Computed values

- monoclinic Ca3RhCu in P21/m, No. 11, +1.6% biaxial strain in the (100) plane: optPBE-vdW calculated E_g 0.00 eV
- Y2IrPd3 in R-3m, at 8 GPa: DFT-HSE06 calculated E_g 0.00 eV
- trigonal ordered GaP0.5Sb0.5 in P3m1, No. 156, P3m1 order with 12% unlike pairs: DFT-HSE06 calculated E_g 0.00 eV
- hexagonal Cu2Ge3 in P63/mmc, No. 194: HSEsol calculated E_g 0.00 eV
- Pb5ZnS3Te3 in P3m1, on the lattice of Pb5CdS3Te3: DFT-r2SCAN calculated E_g 0.88 eV
- monoclinic KIn2GaI4 in P2/m, No. 10: DFT-HSE06 calculated E_g 1.95 eV
- Sr2SnO4 in P21/c: mBEEF calculated E_g 3.10 eV; vs experiment: Sr2SnO4 (Cmce): optical gap = 4.6 eV (roughly, at an unstated temperature, by optical absorption)
- Co2RhNi2Al5 in Amm2, -0.5% biaxial strain in the (010) plane: DFT-PBEsol calculated E_g 0.00 eV
- tetragonal yttrium niobate: GW (G0W0 from r2SCAN) calculated E_g 5.88 eV; vs experiment: YNbO4 (C2/c): band gap = 4.1 eV
- HfSn4Se10 in P-3m1, -0.75% biaxial strain in the (0001) plane: HSE06@PBE calculated E_g 1.16 eV
- orthorhombic CaCuP in Amm2, No. 38: HSE03 calculated E_g 0.00 eV; vs experiment: CaCuP (hexagonal, planar Cu-P sheets, P63/mmc): band gap = 0.9 eV (film, optical transmission and reflection)
- orthorhombic VIrRhCo in Pmmm, No. 47, at 8 GPa: AM05 calculated E_g 0.00 eV
- orthorhombic CuSbS2 (copper antimony disulfide) in Pnma, No. 62, at 3 GPa: evGW@r2SCAN calculated E_g 1.42 eV; vs experiment: CuSbS2 (Pnma): optical gap = 1.5 eV (surface oxidised to antimony oxide, optical measurements)
- rhombohedral Bi2SbS in R-3m, No. 166: DFT (LDA) calculated E_g 0.00 eV
- cubic Na3TeF in Pm-3m, No. 221, +1.5% biaxial strain in the (001) plane, other dimensions held: DSH calculated E_g 3.72 eV
- tetragonal MgRuCo2C in P4/mmm, No. 123: PBEsol+SOC calculated E_g 0.00 eV
- trigonal CaB2F8 in P-3m1, No. 164: DD-r2SCANH calculated E_g 14.60 eV
- CdH2 in Pbcn: DD-r2SCANH calculated E_g 1.98 eV
- orthorhombic ordered AlAs0.8Sb0.2 in Imm2, No. 44, +3.6% biaxial strain in the (001) plane: r2SCAN50 calculated E_g 3.55 eV
- tetragonal CaSi2 (calcium disilicide) in I41/amd, No. 141: optB88-vdW+SOC calculated E_g 0.00 eV; vs experiment: band gap = 0 eV (α-ThSi2 type, a metal, no gap)
- triclinic Mg2CuInSe4 in P1, No. 1, P1 order with 54% unlike pairs: DFT-HSE06 calculated E_g 0.90 eV
- hexagonal TiAlB4 in P6/mmm, No. 191, +1.5% biaxial strain in the (11-20) plane: DFT-r2SCAN calculated E_g 0.00 eV
- delafossite AgInO2 in R-3m, +3.6% shear strain between [11-20] and [0001]: DFT-HSE06 calculated E_g 1.61 eV; vs experiment: unstrained AgInO2 (R-3m): band gap = 2.0 eV
- Ca2H3Br in P-3m1, +0.8% uniaxial strain along [0001]: DFT-r2SCAN calculated E_g 2.08 eV